Bi12SiO20 [I23] / RPBE / cell volume per atom 17 Å^3/atom; vs experimental value: volume 15.63 Å³/atom (diffraction)